Calculated properties

formula; symmetry; case; theory; remark; result; experimental value
Sr2CdAs2; Cmc21; -; HSE06; -; "cell parameter a 4.463 Å; cell parameter along the b axis 16.96 Å; unit-cell parameter c 7.683 Å; D_calc 4.998 g/cm^3; mean nearest-neighbour distance 2.884 Å; mean interatomic distance between cadmium and its 4 nearest neighbouring atoms 2.777 Å"; a = 4.446, b = 16.904, c = 7.588 Å (single crystal, single-crystal X-ray diffraction, on the paper's own axes)
ordered LaTe0.5S0.5; P63/mmc; -; HSE06; -; "elastic stiffness c33 116.3 GPa; elastic stiffness c44 57.45 GPa; Hill-averaged Poisson ratio 0.274; speed of sound (longitudinal, polycrystalline) 4.404 km/s; speed of sound (shear waves, polycrystal) 2.456 km/s; elastic Debye temperature θ_D 263.9 K"; -
wurtzite BAs; P63mc; -4.5% uniaxial strain along [0001]; HSE06; -; theoretical bandgap 1.45 eV; unstrained BAs (cubic (zinc blende), F-43m): band gap = 1.82 eV (single crystal, 300 K, UV-visible absorption)
Ti; P6/mmm; -; SCAN+rVV10; -; cell volume per atom 16.8 A^3/atom; Ti (P63/mmc): volume = 17.64 Å³/atom (diffraction)
ordered Cd0.4Zn0.6O; Imm2; -; HSE06; doubtful: it includes the strain energy of another functional's geometry; formation energy from the elements -1.30 eV per atom; -
CoNb5; P2/m; -; r2SCAN; -; "density of electronic states g(E) within roughly 0.4 eV on either side of the Fermi level 0.961 states/eV per atom; highest Γ-point phonon frequency of the simulation cell 252.4 cm⁻¹"; -
InBiSb2O6; Pc; -; WC; doubtful: it includes the strain energy of another functional's geometry; formation energy referenced to the Pna21 phases of BiSbO3 and InSbO3 20.52 meV atom⁻¹; -
PbNa2Cl4; Cmmm; -; PET-OMAD-S (machine-learned potential); -; lowest optical phonon frequency at Γ (imaginary shown as negative) 35.54 cm⁻¹; -
B5PAsSb3; R3m; +1.5% biaxial strain in the (10-10) plane; CHGNet 0.3.0 (machine-learned potential); -; lowest optical phonon frequency at Γ (imaginary shown as negative) 39.98 cm⁻¹; -
Na2KPOS3; Cm; at 0.5 GPa; PBEsol; -; "lowest optical phonon frequency at Γ (imaginary shown as negative) 75.71 cm⁻¹; average ε_∞ 3.530; direction-averaged n(0) 1.879"; -
Nb5VAl2; I4/mmm; -; r2SCAN+rVV10; -; formation energy from the elements -0.16 eV per atom; -
Ca6SeS5; P-62m; -; PBEsol; -; "elastic stiffness c13 26.17 GPa; elastic stiffness c33 139.0 GPa; elastic stiffness c44 37.08 GPa; Hill-averaged Poisson ratio 0.237; speed of sound (longitudinal, polycrystalline) 6.160 km/s; speed of sound (shear waves, polycrystal) 3.618 km/s"; -
CsNaHgTe2; I-4m2; -; r2SCAN; -; lowest optical phonon frequency at Γ (imaginary shown as negative) 41.31 cm⁻¹; -
TaSiP; P4/nmm; -; PBEsol; -; compression modulus 190 GPa; -
ZnCd3As4P4; P1; -; PBEsol; -; "speed of sound (longitudinal, polycrystalline) 4.059 km/s; speed of sound (shear waves, polycrystal) 2.245 km/s; elastic Debye temperature θ_D 265.5 K"; -
zinc nitride fluoride; I41/amd; -; r2SCAN; -; "D_calc 6.171 g/cm^3; mean nearest-neighbour distance 2.108 Å; cell parameter a 4.131 Å; unit-cell parameter c 10.33 Å; mean distance d_avg of the 5 nearest atoms from the Zn site 2.117 Å"; -
FePtMnNi5; P4/mmm; -; r2SCAN; -; formation energy from the elements -0.19 eV per atom; -
AlB2-type magnesium diboride; P6/mmm; +3% uniaxial strain along [11-20]; PBEsol; -; cell volume per atom 9.7 A^3/atom; unstrained MgB2 (P6/mmm): volume = 9.68 Å³/atom (diffraction)
WNb; Cmmm; -; HSEsol; -; "density of electronic states g(E) within roughly 0.2 eV on either side of the Fermi level 0.625 states/eV per atom; avg. Fermi velocity v_F 7.486 10⁵ m/s"; -
TiPtGa; P63/mmc; -; PBEsol; without LO-TO splitting; highest-frequency Γ mode without LO–TO splitting 293 cm⁻¹; -
PtCaAs; P-6m2; -; r2SCAN; -; "density of electronic states g(E) within roughly 0.2 eV on either side of the Fermi level 0.433 states/eV per atom; isotropically averaged Drude plasma energy 5.227 eV; intraband plasma energy for polarisation parallel to the basal plane 6.001 eV; ω_p ∥ c 3.153 eV; ρ × λ (directional average) 14.00 10⁻¹⁶ Ω m²; in-plane ρλ product 11.50 10⁻¹⁶ Ω m²"; -
Al3B3P4As2; P3m1; -; PBEsol; -; "Hill-averaged shear modulus G_H 64.18 GPa; isotropic Young's modulus in the Voigt–Reuss–Hill (VRH) scheme 159.3 GPa; elastic stiffness c11 186.1 GPa; elastic stiffness c12 48.37 GPa; elastic stiffness c13 50.89 GPa; elastic stiffness c33 262.1 GPa"; -
Rh2PtCuAl4; R-3m; -; r2SCAN; -; density of electronic states g(E) within roughly 0.2 eV on either side of the Fermi level 0.253 states/eV per atom; -
Y2CuSn; P4/mmm; on the lattice of Y2AgSn; revTPSS; -; "density of electronic states g(E) within roughly 0.2 eV on either side of the Fermi level 0.919 states/eV per atom; avg. Fermi velocity v_F 2.840 10⁵ m/s"; -